Simulation summary

Compound & Symmetry & Case & Theory & Remark & Highest optical phonon frequency at Γ [cm-1] & experimental value \\
\hline
VCoGe & P6$_{3}$/mmc, No. 194 & - & MACE-MPA-0 (machine-learned potential) & without LO-TO splitting & 228 & - \\
GeSiO4 & Cmmm & +3.38% shear strain between [001] and [100] & rigid-ion Morse (force field) & without LO-TO splitting & 1005 & - \\
purple plague (AuAl$_{2}$) & Fm$\bar{3}$m, No. 225 & uniaxially strained by -0.8% along [001] & EAM (force field) & without LO-TO splitting & 195 & - \\
CsCl-type LiHg & - & in the LiIn lattice & MACE-MPA-0 (machine-learned potential) & without LO-TO splitting & 226 & - \\
WSe2 & - & sheet, +2% biaxial strain in its plane & DFT-PBE & without LO-TO splitting & 292 & - \\
BaAlSiH & P3m1, No. 156 & (10$\bar{1}$0) in-plane biaxial strain of +1% & PET-OMAD-S+D3(BJ) (machine-learned potential) & without LO-TO splitting & 1227 & - \\
Au5Bi & R32 & - & PET-OMat-S (machine-learned potential) & without LO-TO splitting & 125 & - \\
NaLiFe2F6 & Amm2 & - & PET-OMat-S (machine-learned potential) & doubtful: it relaxed to a cell whose proportions differ from the given one's by over 8%; without LO-TO splitting & 424 & - \\
B2 YZn & Pm$\bar{3}$m, No. 221 & - & optB88-vdW & without LO-TO splitting & 137 & - \\
Ca$_{4}$BiAs & I4mm, No. 107 & 2 GPa & DFT-PBE & without LO-TO splitting & 236 & - \\
Ge3Si3P8 & P-6 & - & PET-OMat-S (machine-learned potential) & without LO-TO splitting & 481 & - \\
rock-salt RbF & Fm-3m & - & RPBE+D3 & without LO-TO splitting & 138 & highest zone-centre phonon 156 cm⁻¹ (far-infrared reflection) \\
zincblende GaN & F$\bar{4}$3m, No. 216 & - & optB86b-vdW & without LO-TO splitting & 530 & highest zone-centre phonon 552 cm⁻¹ \\
half-Heusler ZrCoBi & - & - & PET-OMAD-S (machine-learned potential) & without LO-TO splitting & 220 & - \\
GeSSe & - & 2D slab & DFT-PBE & without LO-TO splitting & 357 & - \\
C15 HfZn$_{2}$ & Fd$\bar{3}$m, No. 227 & - & DFT-PBE & without LO-TO splitting & 276 & - \\
ordered Si$_{0.625}$Ge$_{0.375}$ & P$\bar{4}$3m, No. 215 & - & Tersoff (force field) & without LO-TO splitting & 497 & - \\
WMoS4 & - & sheet, +1% uniaxial strain in its plane, at right angles to a shortest lattice vector & GFN1-xTB (tight binding) & without LO-TO splitting & 431 & - \\
Pb$_{3}$C$_{2}$Ge & Imm2, No. 44 & - & MACE-MPA-0 (machine-learned potential) & without LO-TO splitting & 401 & - \\
alpha-Co & P6$_{3}$/mmc, No. 194 & - & AM05 & without LO-TO splitting & 273 & - \\
ordered In$_{0.75}$Ga$_{0.25}$P$_{0.25}$Sb$_{0.75}$ & Pmm2, No. 25 & - & PET-OMAD-S (machine-learned potential) & without LO-TO splitting & 279 & - \\
beta-NaS & - & (11$\bar{2}$0) in-plane biaxial strain of +3% & DFT-PBEsol & without LO-TO splitting & 437 & unstrained NaS (P63/mmc): highest zone-centre phonon 450 cm⁻¹ (powder, Raman) \\
Cd3Se2Te & P3m1 & +3% biaxial strain in the (0001) plane & bond-order (force field) & without LO-TO splitting & 210 & - \\
HfB$_{2}$ & P6/mmm, No. 191 & in the TaB$_{2}$ lattice & vdW-DF-cx & without LO-TO splitting & 859 & - \\